compound; space group; method; remark; maximum zone-center phonon frequency (no LO-TO splitting) [cm-1]; experiment
Ba2YbSbO6; Fm-3m; r2SCAN; without LO-TO splitting; 753; -
MgPtO3; R3c; r2SCAN; without LO-TO splitting; 643; -
Ca2GeO4; Fddd; r2SCAN; without LO-TO splitting; 764; -
SrAg4F12; Im-3m; r2SCAN; "has imaginary modes; without LO-TO splitting"; 534; -
spinel MgIn2O4; Fd-3m; r2SCAN; without LO-TO splitting; 596; -
schafarzikite-type MnSb2O4; -; r2SCAN+U; without LO-TO splitting; 722; highest zone-centre phonon 670 cm⁻¹ (Raman)
SrRhTeO6; P312; r2SCAN; without LO-TO splitting; 672; -
Ba5LaO6; C2/m; r2SCAN; without LO-TO splitting; 370; -
La2SiO5; C2/c; r2SCAN; without LO-TO splitting; 946; -
NaZn2(HPO4)(PO4); P-1; r2SCAN; without LO-TO splitting; 3147; -
Sr2InIrO6; C2/m; PBEsol+U; without LO-TO splitting; 740; -
CaFeP2O7; P-1; r2SCAN+U; without LO-TO splitting; 1172; -
Ba6Bi2Te3O18; Immm; r2SCAN; "has imaginary modes; without LO-TO splitting"; 716; -
GeSi64; P-43m; r2SCAN; without LO-TO splitting; 504; -
Mg3Sn(CO3)4; R32; r2SCAN; "has imaginary modes; without LO-TO splitting"; 1485; -
V2O5; P21/c; r2SCAN+rVV10; without LO-TO splitting; 1064; V2O5 (Pmmn): highest zone-centre phonon 992 cm⁻¹ (Raman spectroscopy)